How well do first-principles methods describe skutterudite PrFe4As12?

Debye temperature. Experiment gives 356 K (filled skutterudite, single crystal, calorimetric). Calculations give 462 K with r²SCAN.

Lattice constant a. Measurements give 8.31 Å (filled skutterudite, LaFe4P12 type, single crystal, single-crystal x-ray diffraction) and 8.312 Å (X-ray diffraction). Calculations give 8.359 Å with GGA-PBE and 8.212 Å with GGA-PBEsol.